Computed values

Formula & Space group & System & Method & Remark & Result & observed \\
\hline
Ba₂CuWO₆ & #123 & P4/mmm order with 67% unlike pairs & PBE & doubtful: it includes the strain energy of another functional's geometry & energy relative to the Fm3̄m ordering 43.13 meV per atom & - \\
HfSe₂ & #225 & - & PBEsol & - & formation energy per atom -0.96 eV/atom & - \\
AgCuAl & #156 & - & PW91 & - & density of states within about 0.2 eV of the Fermi energy 0.304 states/eV per atom; ⟨v_F⟩ 9.486 10⁵ m/s & - \\
CoTa₂O₆ & #136 & +1.5% uniaxial strain along [100] & MACE-MPA-0 (machine-learned potential) & - & cell volume per atom 11.9 Å3/atom & unstrained CoTa2O6 (P42/mnm): volume = 11.43 Å³/atom (diffraction) \\
Al₃B₅N₈ & #5 & - & BLYP & doubtful & directionally averaged hole effective mass (harmonic mean) 1.458 m_e & - \\
tetragonal BaTiO₃ & - & -1.2% uniaxial strain along [110] & HSEsol & - & computed E_g (direct) 3.639 eV & unstrained BaTiO3 (tetragonal, P4mm): smallest direct gap = 3.13 eV (single crystal, 298 K, from k^2 extrapolation, optical absorption edge) \\
Hf₃Al₃C₅ & #194 & at 4 GPa & PBE & - & density of states within about 0.4 eV of the Fermi energy 0.082 states/eV per atom & - \\
HfMn₃Fe₃Ge₆ & #3 & +2% uniaxial strain along [100], other dimensions held & PBEsol & - & density of states within about 0.4 eV of the Fermi energy 0.710 states/eV per atom; DOS spin polarization near E_F -26.09 %; maximum local spin moment 1.942 Bohr magnetons; ΔE vs. the undeformed cell 4.958 meV per atom; uniaxial stress (+ tensile, − compressive) 5.899 GPa & - \\
InI & - & free-standing 2D crystal, -0.5% uniaxial strain in its plane, at right angles to a shortest lattice vector & PBE & doubtful & directionally averaged hole effective mass (harmonic mean) 0.277 m_e & - \\
SrAuSi₃ & #107 & +1.5% biaxial strain in the (001) plane & r2SCAN & - & density of states within about 0.2 eV of the Fermi energy 0.258 states/eV per atom; average in-plane stress (tensile positive) 2.116 GPa & - \\
TaW3Mo3 & Cm & +1% biaxial strain in the (001) plane & SevenNet-0 (machine-learned potential) & - & ΔE vs. the undeformed cell 2.356 meV per atom; average in-plane stress (tensile positive) 2.277 GPa & - \\
L10 NiFe & #123 & +2% biaxial strain in the (110) plane & PBE & - & computed E_g 0.00 eV & - \\
tetragonal La₂CoO₄ & #139 & -2% biaxial strain in the (110) plane & PBE & - & cell parameter a 3.828 angstrom; lattice constant c 12.58 angstrom; D_calc 7.225 g/cm^3; mean NN distance 2.125 angstrom; shortest La nearest-neighbour distance 2.319 angstrom; distance from La to its farthest first-shell neighbor 2.813 angstrom & - \\
beta-GaN & - & - & GLLB-SC & - & computed E_g (direct) 3.007 eV & band gap = 3.24 eV (zincblende, 300 K, direct) \\
Zr₃CN₂ & #164 & +1% biaxial strain in the (0001) plane & PBE & - & density of states within about 0.2 eV of the Fermi energy 0.300 states/eV per atom & - \\
Nb₅As₆ & #193 & - & LAK & doubtful: it includes the strain energy of another functional's geometry & formation energy per atom -0.38 eV/atom & - \\